Calculated properties

r2SCAN+U run on molybdenum trioxide in #40 finished: atomic volume = 15.9 A^3/atom [measured: MoO3 (Pnma): volume 12.69 Å³/atom (diffraction)]
r²SCAN run on Li15MgCu8Sn8 in F-43m finished: atomic volume = 15.5 A^3/atom
r²SCAN run on Ga2Tc4Nb3 in #139 finished: atomic volume = 15.4 A^3/atom
r2SCAN+rVV10 run on PtRh3Y4SbTe3 in #160 finished: atomic volume = 22.9 A^3/atom
r2SCAN+U run on La2Np3O8Se in P-3m1 finished: atomic volume = 15.9 A^3/atom
r²SCAN run on Ta3Lu2N4 in #194 finished: atomic volume = 12.4 A^3/atom
r2SCAN+rVV10 run on Tc2YSi in #63 finished: atomic volume = 18.2 A^3/atom
r²SCAN run on NbAg2SbO6 in #148 finished: atomic volume = 12.0 A^3/atom